Na<sub>2</sub>ZnSiO<sub>4</sub> (space group Pc, No. 7), +2.4% (001) biaxial strain / DFT-PBE / mean atomic volume 13.3 Å3/atom; vs experimental value: unstrained Na2ZnSiO4 (Pc): volume 12.51 Å³/atom (diffraction)
Pb<sub>2</sub>B<sub>2</sub>O<sub>5</sub> (space group P-1, No. 2) / DFT-PBE (remark: doubtful) / hole effective mass (harmonic mean over directions) 2.388 mₑ
SnVS<sub>2</sub>Se<sub>2</sub> (space group P-3m1, No. 164) / DFT-PBE / calculated band gap 0.00 eV
Sb<sub>2</sub>S (space group Cmce, No. 64), at a pressure of 4 GPa / DFT-PBEsol / mean atomic volume 22.9 Å3/atom
Sr<sub>4</sub>Fe<sub>6</sub>MoO<sub>16</sub> (space group Fmm2, No. 42) / PBE+U / formation energy per atom -2.26 eV atom⁻¹
Ag<sub>5</sub>CuSn<sub>2</sub> (space group Pm, No. 6), +3% axial strain in the [100] direction / DFT-PBE / longest center-to-vertex distance in the Sn coordination polyhedron 3.105 angstrom / average strain perpendicular to the loading direction -1.041 %
NiAs-type BaO (space group P6<sub>3</sub>/mmc, No. 194) / DFT (r2SCAN) (remark: without LO-TO splitting) / maximum zone-center phonon frequency (no LO-TO splitting) 432 cm^-1; vs experimental value: BaO (Fm-3m): highest zone-centre phonon 146 cm⁻¹ (infrared TO mode)
Nb<sub>2</sub>C (space group P-3m1, No. 164), -0.5% (0001) biaxial strain / MACE-MPA-0 (machine-learned potential) / mean atomic volume 14.0 Å3/atom